Calculated properties

Pb3HgS3Se (R3m) / r2SCAN / V/N: 26 Å³/atom
trigonal ReWZr₂S₈ (P3m1, no. 156) / GFN1-xTB (tight binding) (remark: doubtful: it relaxed to a cell whose proportions differ from the given one's by over 8%) / V/N: 19 Å³/atom
NbCu8 (I4/mmm) / GFN1-xTB (tight binding) / V/N: 14 Å³/atom
orthorhombic Ta₇W (Cmmm, no. 65), uniaxial strain ε = +1% along [100] / PET-MAD-S 1.6 (machine-learned potential) / V/N: 18 Å³/atom
hexagonal Mg₃S₂Se (P6₃mc, no. 186) / r2SCAN / V/N: 24 Å³/atom
HgWO4 (I41/a) / PET-OMAD-S (machine-learned potential) / V/N: 13 Å³/atom [experiment: HgWO4 (C2/c): volume = 13.47 Å³/atom (295 K, diffraction)]
rhombohedral BaZrP₂ (R3̄m, no. 166) / PET-MAD-S 1.6 (machine-learned potential) / V/N: 25 Å³/atom
hexagonal UPt₂Sn (P6₃/mmc, no. 194), +1.6% biaxial strain parallel to (0001) / HSE06 (remark: doubtful) / V/N: 22 Å³/atom
ZnRhTe (F-43m) / PBEsol / V/N: 19 Å³/atom
PbZn2SnS4 (Pmmm) / PBEsol / V/N: 20 Å³/atom
NiAgCu6 (Pmm2) / EAM (force field) / V/N: 13 Å³/atom
tetragonal Fe₆Co₃PdNi₂ (P4/mmm, no. 123) / PBEsol / V/N: 11 Å³/atom
tetragonal Y₂Pt₂In (P4/mbm, no. 127), +1.5% biaxial strain parallel to (001) / r2SCAN+SOC / V/N: 22 Å³/atom
Ca4PdS6 (R-3c) / PBEsol / V/N: 21 Å³/atom
Mn3P (I-4) / SevenNet-l3i5 (machine-learned potential) / V/N: 11 Å³/atom [experiment: volume = 12.13 Å³/atom (diffraction)]
rhombohedral Sn₆GeSi₃ (R3m, no. 160) / PET-OMAD-S (machine-learned potential) / V/N: 29 Å³/atom
monoclinic C (C2/m, no. 12), uniaxial strain ε = +0.5% along [100] / vdW-DF2 / V/N: 6 Å³/atom [experiment: unstrained C (Fd-3m): volume = 5.67 Å³/atom (diffraction)]
cubic BaSrMnSbO₆ (F4̄3m, no. 216) / mBEEF / V/N: 13 Å³/atom
cubic MnCoPtAl (F4̄3m, no. 216), -1% biaxial strain parallel to (110) / PBEsol / V/N: 13 Å³/atom
tetragonal RuCu₃Al₄ (P4/mmm, no. 123) / MACE-MPA-0 (machine-learned potential) / V/N: 13 Å³/atom
Be2Si (Fm-3m) / r2SCAN / V/N: 12 Å³/atom
orthorhombic CrFe₃ (Pmmn, no. 59) / r2SCAN / V/N: 10 Å³/atom
orthorhombic HfTi₃C₂N₂ (Pmmm, no. 47), +1% biaxial strain parallel to (001) / MACE-MPA-0 (machine-learned potential) / V/N: 11 Å³/atom
monoclinic InCrGaF₆ (C2, no. 5) / HSE06 / V/N: 17 Å³/atom
PdZrF6 (R-3), at 3 GPa / PET-MAD-S 1.6 (machine-learned potential) / V/N: 13 Å³/atom
rhombohedral Zr₂Ta₃Cr (R3̄m, no. 166), uniaxial strain ε = -1.2% along [11̄00] / r2SCAN / V/N: 19 Å³/atom
CaMgGa2Al (I-4m2) / MACE-MPA-0 (machine-learned potential) / V/N: 21 Å³/atom
In6PN2Sb3 (Cm) / HSE06 / V/N: 26 Å³/atom
corundum-type Mg4Ta2O9 (P-3c1), +2% biaxial strain in the (11-20) plane / SevenNet-l3i5 (machine-learned potential) / V/N: 11 Å³/atom [experiment: unstrained Mg4Ta2O9 (P-3c1): volume = 10.82 Å³/atom (diffraction)]
orthorhombic AlOBr (Pmmn, no. 59) / rVV10 / V/N: 17 Å³/atom
tetragonal Ti₂VAu (P4₂/mmc, no. 131) / PBEsol / V/N: 15 Å³/atom
ZnSnCl6 (R-3), +1.5% biaxial strain in the (0001) plane / r2SCAN / V/N: 24 Å³/atom